Calculated properties

CaMg2Sb2 in P-3m1 was studied in GW (G0W0@PBE), where its calculated band gap equals 1.5 eV.

Ca2 O6 Sr1 Te1 in R-3 was studied in PBEsol+D3(BJ), where its calculated band gap equals 3.4 eV.

La1 Ni1 Sn1 in P63/mmc was studied in DFT-HSE06, where its calculated band gap equals 0.0 eV. In the lab, La1 Ni1 Sn1 (Pnma) shows a band gap of 0 eV (a metal, no gap).

Bi1 Cl6 Rh1 in C2 was studied in RS-DDH+SOC, where its calculated band gap equals 3.3 eV.

Within DFT-r2SCAN, Cu1 Sn1 Zr1 in P63/mmc is found to have a calculated band gap of 0.0 eV.

Within HSE12s, Ca2ZnSn in P4/mmm is found to have a calculated band gap of 0.0 eV.

Ge1 O5 Sr3 in P-43m (at p = 15 GPa) was studied in DFT-HSE06, where its calculated band gap equals 4.2 eV.

Within DFT-HSE06, ordered Sc0.5In0.5N in C2/m is found to have a calculated band gap of 2.6 eV.

Within DFT-HSE06, MgHgSn2P4 in I-4 (-0.8% uniaxial strain along [001]) is found to have a calculated band gap of 1.3 eV.

Within WC, Mn2 Ni9 Sn1 in P-3m1 is found to have a calculated band gap of 0.0 eV.

Within r2SCAN-L, O4 Pb1 Pt1 in I41md (at the lattice parameters of SnPtO4) is found to have a calculated band gap of 0.7 eV.

Within DFT (LDA), Au2 Ca1 Mg1 in P4/mmm ([100], [001] shear strain component = +2.4%) is found to have a calculated band gap of 0.0 eV.

Within DFT-HSE06, Pb4 S5 Sn1 in R-3m (at the lattice parameters of Pb4SnSe5) is found to have a calculated band gap of 1.0 eV. Measurements on unstrained Pb0.8Sn0.2S (alloy, Pnma) find a band gap of 1.22 eV (295 K, diffuse reflectance).

Within DFT-r2SCAN, Ti2PdAl8 in P4/mmm is found to have a calculated band gap of 0.0 eV.

Within MGGAC, SnSi2 in I41/amd (+1.6% biaxial strain in the (110) plane) is found to have a calculated band gap of 0.6 eV.

Within DFT-HSE06, ordered Hg0.5Zn0.5S in Pna21 (under biaxial strain of -1% in the (001) plane) is found to have a calculated band gap of 1.7 eV.